First-principles data

* rhombohedral YAuSe2 in R-3m, lattice fixed to that of YAuS2: DD-r2SCANH calculated band gap 2.42 eV
* rhombohedral LaAuO2 in R-3m, +1.5% biaxial strain parallel to (0001): BLYP (remark: without LO-TO splitting) highest zone-center phonon 568 cm-1
* trigonal Nb2C in P-3m1: HSE06 density of states within about 0.2 eV of the Fermi level 0.231 states/eV per atom, mean Fermi velocity 3.886 10⁵ m/s
* hexagonal SrPt3Tl2 in P6/mmm: HSE06 density of states within about 0.2 eV of the Fermi level 0.271 states/eV per atom, shear modulus (Hill average) 46.49 GPa, Young's modulus (Hill average) 122.0 GPa, elastic constant C11 160.7 GPa, elastic constant C12 61.32 GPa, elastic constant C13 78.39 GPa
* RbNaCdTe2 in I-4m2: LDA calculated smallest direct gap 0.893 eV
* tetragonal CaAl2S4 in I422: PET-MAD-S 1.6 (machine-learned potential) bulk modulus 43 GPa
* cubic CrAu3 in Pm-3m: rMGGAC density of states within about 0.2 eV of the Fermi level 0.292 states/eV per atom, mean Fermi velocity 7.285 10⁵ m/s, spin polarisation near the Fermi level -22.53 %, largest spin moment on one atom 4.034 μB
* orthorhombic LaPd2Al in Pmmn, lattice fixed to that of SrPd2Al: r²SCAN mean distance to the nearest neighbour 2.715 Å, mean distance from the La site to its 14 nearest neighbours 3.423 Å
* tetragonal Ir2CuNi in I-4m2: HSE06 calculated band gap 0.00 eV
* NbV2 in Fd-3m: GGA-PBEsol density of states within about 0.2 eV of the Fermi level 1.468 states/eV per atom, shear modulus (Hill average) 28.73 GPa, Young's modulus (Hill average) 82.23 GPa, elastic constant C11 236.0 GPa, elastic constant C12 181.0 GPa, elastic constant C44 29.56 GPa
* Bi4SSeTe4 in Pm: LDA hole mass (harmonic mean over directions) 0.081 m_e
* tetragonal LiZnSbO4 in I-4: GGA-PBEsol (remark: doubtful) hole mass (harmonic mean over directions) 4.432 m_e
* PtZn2Ga in P4/mmm: HSE06 lowest optical phonon at the zone centre (negative if imaginary) 89.41 cm⁻¹
* monoclinic Pb2Cd2SeSTe2 in Pm: r2SCAN+rVV10 hole mass (harmonic mean over directions) 0.472 m_e
* tetragonal Pd2Cu2Sn in I4mm: HSE06 formation energy -0.29 eV/atom
* trigonal Ge2As2Te5 in P-3m1: B1WC calculated smallest direct gap 0.992 eV
* rhombohedral Ti2Pt2GeSi in R3m: WC calculated smallest direct gap 1.217 eV
* Ta2AlC MAX phase in P63/mmc, -1.2% biaxial strain parallel to (10-10): r²SCAN lattice constant c 13.76 Å, density 11.85 g/cm³, mean distance to the nearest neighbour 2.329 Å, shortest distance from Ta to its first shell of neighbours 2.166 Å, longest distance from Ta to its first shell of neighbours 2.179 Å, strain normal to the (10-10) plane 0.911 % [measured: unstrained Ta2AlC (MAX phase, P63/mmc): a = 3.07, c = 13.8 Å; unstrained Ta2AlC (P63/mmc): density 11.82 g/cm³]
* tetragonal BaAg2Sn2 in I4/mmm, -1.5% biaxial strain parallel to (100): optB88-vdW volume 28.0 Å³/atom [measured: unstrained BaAg2Sn2 (I4/mmm): volume 26.26 Å³/atom (diffraction)]
* Ti3Mo2 in R-3m, +1% biaxial strain in the (0001) plane: HISS volume 16.4 Å³/atom
* trigonal Ti5NbC3 in P31m: LDA calculated band gap 0.00 eV
* PdNiSi2 in P4/mmm: GGA-PBEsol (remark: doubtful: it relaxed to a cell whose proportions differ from the given one's by over 8%) volume 12.4 Å³/atom
* rhombohedral Ge5SSe2Te2 in R-3m: PET-OMat-S (machine-learned potential) shear modulus (Hill average) 28.13 GPa, Young's modulus (Hill average) 71.20 GPa, elastic constant C11 83.03 GPa, elastic constant C12 32.70 GPa, elastic constant C13 37.39 GPa, elastic constant C33 74.91 GPa
* tetragonal ordered Mg0.75Zn0.25O in P4/nmm: SevenNet-0 (machine-learned potential) volume 9.8 Å³/atom
* La3CuAl3Ge2 in P-62m: HISS+SOC volume 22.6 Å³/atom
* monoclinic MgCdVO4 in Cm: r2SCAN+D3(BJ) largest spin moment on one atom 0.849 μB
* rhombohedral NaZnSeH in R-3m: r2SCAN+D4 static dielectric constant 9.3
* tetragonal ZnPdCuSn in I-4m2: MACE-MPA-0 (machine-learned potential) shear modulus (Hill average) 22.64 GPa, Young's modulus (Hill average) 63.33 GPa, elastic constant C11 127.6 GPa, elastic constant C12 108.0 GPa, elastic constant C13 80.83 GPa, elastic constant C33 143.2 GPa
* hexagonal HfTa2 in P6/mmm: r²SCAN resistivity times mean free path, ρλ (in the basal plane) 7.958 10⁻¹⁶ Ω m², resistivity times mean free path, ρλ (along c) 11.36 10⁻¹⁶ Ω m²
* TlSe-type In0.5Ga0.5Te in I4/mcm, -2% biaxial strain parallel to (110): PET-MAD-S 1.6 (machine-learned potential) volume 30.1 Å³/atom
* triclinic Ta2VRu3Co3Pt3 in P-1: r2SCAN+rVV10 density of states within about 0.4 eV of the Fermi level 0.666 states/eV per atom, energy of mixing from VRuCoPt and TaRuCoPt in the Pmmm structure 11.44 meV/atom
* monoclinic AlBiS2 in P2/c: r²SCAN density of states within about 0.2 eV of the Fermi level 0.107 states/eV per atom